Computed values

| Formula | Space group | System | Functional | Remark | Result | measured |
|---|---|---|---|---|---|---|
| WFe2Ni | P4/mmm | at 2.5 GPa | DFT (r2SCAN) | - | magnetization M 0.50 μ_B/atom | - |
| beta-boron trioxide | - | - | r2SCAN+D3(BJ) | - | cell volume per atom 7.4 Å3/atom | B2O3 (P3121): volume = 9.05 Å³/atom (diffraction) |
| Cu5AgSi | P4/mmm | - | DFT (PBEsol) | - | cell volume per atom 13.1 Å3/atom | - |
| Pt6SiGe3 | C2/m | +1.6% uniaxial strain along [100] | DFT (r2SCAN) | - | maximum distance from Ge to its first-shell neighbors 2.623 Å; average Poisson strain -0.614 % | - |
| NaLuO2 | P63/mmc | - | DD-PBE0+SOC | - | computed bandgap energy 6.39 eV | - |
| trigonal Cd₅HgS₂Te₄ | P3m1 | - | OFR2 | doubtful: it includes the strain energy of another functional's geometry | formation enthalpy -0.47 eV/atom | - |
| hexagonal Li₃Lu₃ZnAg₂ | P-6 | - | hybrid DFT (HSE06) | - | computed bandgap energy 0.00 eV | - |
| tetragonal CsTl₂NbTe₄ | I-42m | - | GW (G0W0 from r2SCAN) | - | computed bandgap energy 2.55 eV | - |